Calculated properties

At the GGA-PBEsol level, tetragonal LaNbSe$_{4}$ (space group I4$_{1}$/a) shows a min. optical phonon freq. at Γ (imag. as negative) of 16.00 cm⁻¹.

According to r²SCAN, InGa3P3Sb (space group P3m1) (at 3 GPa) has a unit-cell parameter a of 3.990 Å, a c-axis lattice parameter of 13.21 Å, a crystal density of 4.910 g cm⁻³, an average nearest-neighbor distance ⟨d$_{NN}$⟩ of 2.398 Å, a distance from indium to the closest atom in its first coordination shell of 2.486 Å and a maximum distance from In to its first-shell neighbors of 2.529 Å.

According to PET-OMAD-S (machine-learned potential), trigonal Ga$_{2}$AlN$_{2}$P (space group P3m1) (+1% biaxial strain parallel to (11-20)) has an atomic volume of 13.8 Å³ per atom.

According to GGA-PBEsol, cubic ordered K$_{0.5}$Li$_{1.5}$O (space group Pn-3m) (remark: doubtful: the cell and its end members may not have kept one structure) has an excess enthalpy over a mechanical mixture of Fm-3m Li$_{2}$O and Fm-3m K$_{2}$O of 431.7 meV atom⁻¹.

At the MACE-MPA-0 (machine-learned potential) level, monoclinic ordered SrPb$_{2}$Te$_{2.5}$S$_{0.5}$ (space group C2/m) shows a Voigt–Reuss–Hill shear modulus of 20.46 GPa, a VRH Young's modulus of 51.83 GPa, a Voigt-Reuss-Hill Poisson ratio ν$_{VRH}$ of 0.267, a polycrystalline longitudinal sound velocity of 3.108 km s⁻¹, a polycrystalline shear wave velocity of 1.753 km s⁻¹ and a Debye temperature from elastic constants of 177.8 K.

According to HISS, Ag2ZnPbTe4 (space group I-42m) (at 2 GPa) has an atomic volume of 31.3 Å³ per atom.

According to GGA-PBEsol, Li6PO5Cl (space group F-43m) has a theoretical minimum vertical band gap of 5.476 eV.

At the GGA-PBEsol level, monoclinic Mg$_{2}$BeSe$_{3}$ (space group Cc) (remark: without LO-TO splitting) shows a highest phonon wavenumber at q = 0 (without LO–TO splitting) of 476 cm⁻¹.

At the r2SCAN+rVV10 level, tetragonal ordered Ta$_{0.5}$Nb$_{0.5}$Co$_{3}$Al$_{2}$ (space group I4/mmm) (-0.75% biaxial strain parallel to (001)) shows an atomic volume of 11.9 Å³ per atom.

According to HSE, tetragonal ordered Cs$_{0.5}$K$_{0.5}$MgSb$_{0.25}$As$_{0.75}$ (space group I4mm) (-0.75% biaxial strain parallel to (001)) has a unit-cell parameter a of 6.557 Å, a c-axis lattice parameter of 17.24 Å, a crystal density of 3.530 g cm⁻³, an average nearest-neighbor distance ⟨d$_{NN}$⟩ of 3.013 Å, a distance from antimony to the closest atom in its first coordination shell of 2.878 Å and a maximum distance from Sb to its first-shell neighbors of 2.878 Å.

According to GGA-PBEsol, monoclinic Rb$_{2}$Ra$_{2}$SO$_{2}$ (space group C2/m) (remark: doubtful) has an average ε$_{∞}$ of 3.878 and a n$_{avg}$ (long-wavelength limit, mean over directions) of 1.969.

At the r2SCAN+D3(BJ) level, In2SeS (space group Cm) (+2% uniaxial strain along [010], other dimensions held) shows an E$_{strain}$ of 2.406 meV atom⁻¹ and a uniaxial stress (+ tensile, − compressive) of 1.550 GPa.

According to r2SCAN+D3(BJ), triclinic ordered NI$_{0.5}$Br$_{0.5}$Cl (space group P-1) (remark: doubtful) has an electron effective mass m* of 1.70 m_0.

According to HSE, orthorhombic VRh (space group Cmmm) (+4.5% biaxial strain parallel to (100)) has a theoretical bandgap energy of 0.00 eV.

According to SOGGA, Y3AgZn2 (space group P-3m1) has an atomic volume of 22.1 Å³ per atom.

At the HSE03 level, orthorhombic Zr$_{2}$TiPd$_{2}$In$_{3}$ (space group Amm2) shows a DOS near E$_{F}$ (about ±0.2 eV) of 0.461 states/eV per atom, a spin polarization around the Fermi energy of 24.93 % and a largest atomic spin magnetic moment of 0.784 μB.

According to r2SCAN+SOC, V4Au2CN (space group P-3m1) has a ΔH$_{f}$ of -0.63 eV per atom.

At the HSE level, ZnSiS3 (space group R-3) shows an electron effective mass m* of 0.54 m_0.

According to GGA-PBEsol, zinc-blende AlAs (-2% biaxial strain parallel to (111)) has an E$_{strain}$ of 9.504 meV atom⁻¹ and a mean biaxial stress (tension positive) of -3.358 GPa.

At the GGA-PBEsol level, orthorhombic Zr$_{2}$NbNi$_{2}$ (space group Immm) shows a min. optical phonon freq. at Γ (imag. as negative) of 110.9 cm⁻¹.

At the GGA-PBEsol level, SnB2ZrS3O3 (space group P1) shows a directional harmonic mean hole mass ⟨1/m$_{h}$*⟩⁻¹ of 1.482 m_0, a Voigt–Reuss–Hill shear modulus of 16.07 GPa, a VRH Young's modulus of 40.62 GPa, a Voigt-Reuss-Hill Poisson ratio ν$_{VRH}$ of 0.263 and a polycrystalline longitudinal sound velocity of 3.736 km s⁻¹.

According to rev-vdW-DF2, tetragonal ordered RuGe$_{0.4}$Si$_{0.6}$ (space group P4/mmm) has a ΔH$_{f}$ of -0.44 eV per atom.

At the GGA-PBEsol level, rhombohedral ordered In$_{0.6}$Ga$_{0.4}$As$_{0.2}$Sb$_{0.8}$ (space group R3m) (-2.25% [0001] uniaxial strain) shows an atomic volume of 30.5 Å³ per atom.

At the r2SCAN+D3(BJ) level, orthorhombic RuNO$_{2}$F$_{6}$ (space group Cmmm) (under 4.5 GPa pressure) shows a theoretical bandgap energy of 1.83 eV.

At the r²SCAN level, Sr4BaTe5 (space group I4/mmm) shows a crystal density of 4.785 g cm⁻³, an average nearest-neighbor distance ⟨d$_{NN}$⟩ of 3.349 Å, a unit-cell parameter a of 4.802 Å, a c-axis lattice parameter of 33.88 Å and a mean distance d$_{avg}$ of the 6 nearest atoms from the Te site of 3.393 Å.

At the PET-OMat-S (machine-learned potential) level, trigonal In$_{4}$Bi (space group P-3m1) shows a min. optical phonon freq. at Γ (imag. as negative) of 19.51 cm⁻¹.

At the HSE12+SOC level, CsCl-type AuMg shows an atomic volume of 17.5 Å³ per atom. In the lab, it shows a volume of 17.31 Å³/atom (diffraction).

According to r²SCAN, BaPtO₃ (space group C2/m) has a ΔH$_{f}$ of -1.71 eV per atom.

At the GGA-PBEsol level, orthorhombic InCl (space group Cmcm) ((001) plane strained biaxially by +1.5%, remaining dimensions unchanged) (remark: doubtful) shows an average ε$_{∞}$ of 6.913 and a n$_{avg}$ (long-wavelength limit, mean over directions) of 2.629.

At the SCAN+rVV10 level, Sn3SeS5 (space group R3) shows a directional harmonic mean hole mass ⟨1/m$_{h}$*⟩⁻¹ of 1.030 m_0.

At the SG4 level, orthorhombic LaCd (space group Cmcm) shows a DOS near E$_{F}$ (about ±0.2 eV) of 0.997 states/eV per atom, an average band velocity magnitude at E$_{F}$ of 3.489 10⁵ m/s, a Voigt–Reuss–Hill shear modulus of 17.30 GPa, a VRH Young's modulus of 45.22 GPa, a Voigt-Reuss-Hill Poisson ratio ν$_{VRH}$ of 0.307 and a polycrystalline longitudinal sound velocity of 2.897 km s⁻¹.

According to r²SCAN, tetragonal TiNb$_{7}$ (space group P4/mmm) has a DOS near E$_{F}$ (about ±0.2 eV) of 1.586 states/eV per atom.